Calculated properties

Within PBEsol, IrRhAl6 in P-6m2 is found to have a formation energy of -0.5 eV per atom. Within PBE, CuPt-ordered Ga2PAs in R3m (+2.25% biaxial strain in the (0001) plane) is found to have an energy relative to the unstrained cell of 10.49 meV/atom and a mean in-plane stress, positive in tension of 3.321 GPa. Within HSE06@PBE, Cd2SeTe in P-4m2 ((001) plane strained biaxially by -2.4%, remaining dimensions unchanged) is found to have a calculated smallest direct gap of 1.292 eV. Within PBEsol, MgZn4O5 in R3m ((0001) plane strained biaxially by +3%, remaining dimensions unchanged) is found to have a mean electron effective mass of 0.17 electron masses. MoReC2Te2 in P2/m was studied in SevenNet-l3i5 (machine-learned potential) (remark: doubtful: it relaxed to a cell whose proportions differ from the given one's by over 8%), where its shear modulus (Hill average) equals 43.43 GPa and its Young's modulus (Hill average) equals 119.2 GPa. Within r2SCAN, Li8S3O in Pm-3m is found to have a volume of 13 Å³ per atom. Li2SrGeS4 in I-42m (+1.6% (001) biaxial strain) was studied in PBE+D3, where its volume equals 21 Å³ per atom. In experiments on unstrained Li2SrGeS4 (I-42m), the volume is 20.73 Å³/atom (293 K, diffraction). RbYCr2O6 in P4/mmm was studied in PET-OMat-S (machine-learned potential), where its elastic constant C44 equals 86.55 GPa. β-tin(IV) nitride was studied in LDA, where its calculated band gap equals 0.6 eV. In the lab, Sn3N4 (Fd-3m) shows a band gap of 1.6 eV (powder, soft X-ray absorption and emission spectroscopy). Within PBE, Mg3Cd3Zn2O8 in Pmm2 ((001) plane strained biaxially by +3%, remaining dimensions unchanged) is found to have a mean electron effective mass of 0.17 electron masses. Within PBEsol, TaNb2TiCo8 in P3m1 (remark: doubtful) is found to have a formation energy of -0.2 eV per atom. Within PBEsol, LiC in Immm ((100) plane strained biaxially by -2.25%, remaining dimensions unchanged) is found to have a hole mass (harmonic mean over directions) of 1.730 m_e, an energy relative to the unstrained cell of 5.382 meV/atom and a mean in-plane stress, positive in tension of -3.538 GPa.